First-principles data

[r2SCAN] lacunar spinel V4GaS8 in F-43m, No. 216, (001) plane strained biaxially by +0.75%: DOS within ~0.4 eV of E_F = 0.659 states/eV per atom, strain energy = 0.860 meV atom⁻¹, mean in-plane stress (negative in compression) = 1.104 GPa
[PET-OMat-S (machine-learned potential)] Ta3Fe2Au in P4/mmm: V/N = 15.4 Å³/atom
[WC] BaSn2 in P6/mmm, No. 191 (remark: doubtful): average Fermi velocity = 5.833 10⁵ m/s
[rVV10] C4H6N4O3S2 in P-1, No. 2, pressurized to 2 GPa (remark: doubtful: the cell isn't fully relaxed): V/N = 9.6 Å³/atom [experiment: C4H6N4O3S2 (P-1) at ambient pressure: volume = 10.81 Å³/atom (100 K, diffraction)]